Calculated properties

Q: What does SevenNet-0 (machine-learned potential) give for TiSi3C4 (space group P3m1)?
A: The C44 is 58.32 GPa.

Q: What does GFN1-xTB (tight binding) give for wurtzite GaP?
A: The C44 is 31.02 GPa, the ν_H is 0.266, the estimated Vickers hardness (empirical correlation) is 5.786 GPa, the longitudinal sound speed in the polycrystalline material is 5.692 km/s, the isotropic aggregate V_S is 3.215 km/s and the elastic Debye temperature θ_D is 376.8 K.
Experiment gives GaP (F-43m) a Poisson's ratio of 0.31 (single crystal), a Knoop hardness of 8.34 GPa, a longitudinal speed of sound of 6.32 km/s (298 K) and a transverse speed of sound of 3.75 km/s. Experiment gives GaP (cubic, F-43m) a Debye temperature of 445 K (300 K).

Q: What does PET-OMat-S (machine-learned potential) give for Mg6AuAg (space group P4/mmm)?
A: The C44 is 35.76 GPa.

Task: estimate the AM05 result for Ti (space group Fm-3m).
Answer: C44 59.57 GPa, ν_H 0.351, longitudinal sound speed in the polycrystalline material 5.885 km/s, isotropic aggregate V_S 2.817 km/s and elastic Debye temperature θ_D 368.9 K
Measurements on Ti (P63/mmc) find a longitudinal speed of sound of 5.99 km/s (298 K) and a transverse speed of sound of 3182 m/s, or 3.182 km/s (293 K). Measurements on Ti (hcp, P63/mmc) find a Poisson's ratio of 0.34. Measurements on Ti (α, P63/mmc) find a Debye temperature of 420 K (calorimetric).

Task: estimate the MACE-MPA-0 (machine-learned potential) result for V5Mn5Si6 (space group P31m) (remark: not the ground state).
Answer: C44 89.46 GPa

Q: What does DFT-LDA give for trigonal Te (remark: doubtful)?
A: The C44 is 49.80 GPa, the ν_H is 0.242, the longitudinal sound speed in the polycrystalline material is 3.349 km/s, the isotropic aggregate V_S is 1.952 km/s and the elastic Debye temperature θ_D is 204.3 K.
As measured, it has a C44 of 32.7 GPa (trigonal, single crystal, 298 K), a Poisson's ratio of 0.33 (hexagonal), a longitudinal speed of sound of 2610 m/s, a transverse speed of sound of 1.41 km/s (polycrystal, 98% dense, ultrasonic pulse-echo) and a Debye temperature of 153 K (trigonal).

Q: What does PET-MAD-S 1.6 (machine-learned potential) give for Mg3ZnSeTe3 (space group R3m)?
A: The C44 is 11.40 GPa, the ν_H is 0.335, the longitudinal sound speed in the polycrystalline material is 3.845 km/s, the isotropic aggregate V_S is 1.917 km/s and the elastic Debye temperature θ_D is 204.9 K.

Task: estimate the MACE-MPA-0 (machine-learned potential) result for ScAu2NiO4 (space group P-3m1) (remark: not the ground state).
Answer: C44 33.63 GPa, ν_H 0.328, longitudinal sound speed in the polycrystalline material 4.441 km/s, isotropic aggregate V_S 2.245 km/s and elastic Debye temperature θ_D 317.1 K

Task: estimate the PET-MAD-S 1.6 (machine-learned potential) result for Cd2HgSTe2 (space group P3m1).
Answer: C44 11.72 GPa, ν_H 0.357, longitudinal sound speed in the polycrystalline material 3.136 km/s, isotropic aggregate V_S 1.480 km/s and elastic Debye temperature θ_D 156.4 K

Q: What does DFT (PBE) give for HfAg3 (space group Pm-3m)?
A: The C44 is 39.19 GPa, the ν_H is 0.395, the longitudinal sound speed in the polycrystalline material is 3.511 km/s, the isotropic aggregate V_S is 1.466 km/s and the elastic Debye temperature θ_D is 184.8 K.

Q: What does DFT (PBEsol) give for LaZn (space group Pm-3m)?
A: The C44 is 39.79 GPa, the ν_H is 0.281, the longitudinal sound speed in the polycrystalline material is 3.642 km/s, the isotropic aggregate V_S is 2.008 km/s and the elastic Debye temperature θ_D is 227.6 K.

Task: estimate the MACE-MPA-0 (machine-learned potential) result for Na3H6PO7 (space group R3).
Answer: C44 20.63 GPa, ν_H 0.309, longitudinal sound speed in the polycrystalline material 5.539 km/s, isotropic aggregate V_S 2.912 km/s and elastic Debye temperature θ_D 456.4 K